We ran SevenNet-0+D3(BJ) (machine-learned potential) on Cu2InAlO4 (space group P2/m) (+0.75% uniaxial strain along [010]) and found that its cell volume per atom is 12.0 Å³/atom. When Fe2CoNi (space group P4/mmm) is calculated with GGA-PBE, the cell parameter a is 2.891 Å, the density is 8.250 g/cm³, the average nearest-neighbor distance is 2.464 Å, the smallest first-neighbour distance of cobalt is 2.462 Å and the longest center-to-vertex distance in the Co coordination polyhedron is 2.891 Å. We ran GGA-PBE on RbMg<sub>2</sub>AsS (space group I-4m2, #119) (constrained to the RbCd<sub>2</sub>AsS lattice) and found that its average nearest-neighbor distance is 2.664 Å and its mean distance between the magnesium site and the 3 closest atoms is 2.603 Å. When rutile-type FeF<sub>2</sub> is calculated with GGA-PBE, the lowest q = 0 optical phonon frequency ν<sub>opt</sub> (minus sign if imaginary) is 81.64 1/cm. When SiO2 (space group I41/amd) is calculated with GGA-PBEsol, the ΔE<sub>f</sub> is -2.72 eV per atom. In experiments on SiO2 (low quartz (α), P3121), the formation enthalpy is -910.7 kJ/mol (298 K). When CuZn<sub>5</sub>O<sub>6</sub> (space group P3m1, #156) is calculated with MACE-MPA-0 (machine-learned potential), the cell volume per atom is 12.3 Å³/atom. We ran vdW-DF-cx on LaYC<sub>2</sub>I<sub>2</sub> (space group Cm, #8) (+2.4% biaxial strain parallel to (001)) and found that its cell volume per atom is 26.6 Å³/atom. We ran GGA-PBE on BaCu<sub>2</sub>O<sub>2</sub> (space group I4<sub>1</sub>/amd, #141) and found that its hole effective mass (harmonic mean over directions) is 0.962 mₑ. When anatase-type SnO<sub>2</sub> is calculated with HSE06@PBE, the computed smallest direct gap is 3.698 eV. As measured, SnO2 (rutile, P42/mnm) has a band gap of 3.8 eV (powder, UV-vis-NIR diffuse reflectance). We ran GGA-PBEsol on FeCo<sub>2</sub>Sn<sub>3</sub> (space group Cmmm, #65) (uniaxial [100] strain of +0.5%) and found that its cell volume per atom is 16.6 Å³/atom. We ran GGA-PBE on ScCoAl (space group Amm2, #38) and found that its cell volume per atom is 15.5 Å³/atom. When Fe2PdNi (space group P3m1) (at 10 GPa) is calculated with GGA-PBEsol (remark: doubtful: a reported test of magnetic order or of stability may not show what is said of it), the largest single-site spin moment (m<sub>max</sub>) is 2.618 μ_B. When Na<sub>2</sub>MgSn (space group P6<sub>3</sub>/mmc, #194) is calculated with MACE-MPA-0 (machine-learned potential), the lowest q = 0 optical phonon frequency ν<sub>opt</sub> (minus sign if imaginary) is 46.13 1/cm. We ran GGA-PBEsol on PbGe (space group P63mc) (on the lattice of SnGe) and found that its electronic density of states near the Fermi level (within about 0.2 eV) is 0.133 states/eV per atom. We ran GGA-PBEsol on AgTaO<sub>3</sub> (space group Pm-3m, #221) (-3% biaxial strain parallel to (001)) (remark: without LO-TO splitting) and found that its maximum zone-center phonon frequency (no LO-TO splitting) is 696 1/cm. When RuNiAl<sub>2</sub> (space group P4mm, #99) is calculated with SevenNet-l3i5 (machine-learned potential), the cell volume per atom is 12.9 Å³/atom. We ran PET-OMat-S+D3(BJ) (machine-learned potential) on 1T-HfSe<sub>2</sub> and found that its cell volume per atom is 24.3 Å³/atom. We ran HSE06@PBE on InAlS<sub>3</sub> (space group R3c, #161) (+1.5% shear, axes [11-20] and [0001]) and found that its computed bandgap energy is 2.32 eV. When As (space group Pm-3m, #221) is calculated with LDA (VWN), the average band velocity magnitude at E<sub>F</sub> is 16.76 10⁵ m/s. We ran HSE03 on a sheet of MoS2 and found that its computed bandgap energy is 2.14 eV. We ran r²SCAN on NiBr<sub>2</sub> (space group P-3m1, #164) (P = 3 GPa) and found that its net magnetization is 0.67 μ_B/atom. We ran WC on bcc Rb (uniaxial [001] strain of +1%) and found that its electronic density of states near the Fermi level (within about 0.2 eV) is 0.886 states/eV per atom and its average band velocity magnitude at E<sub>F</sub> is 7.313 10⁵ m/s. We ran PET-OMat-S (machine-learned potential) on Zr<sub>5</sub>CrN<sub>6</sub> (space group Pmmm, #47) and found that its ΔE<sub>f</sub> is -1.55 eV per atom. When NbW<sub>2</sub>Si<sub>6</sub> (space group C222, #21) is calculated with MACE-MPA-0 (machine-learned potential), the bulk modulus B is 285 GPa.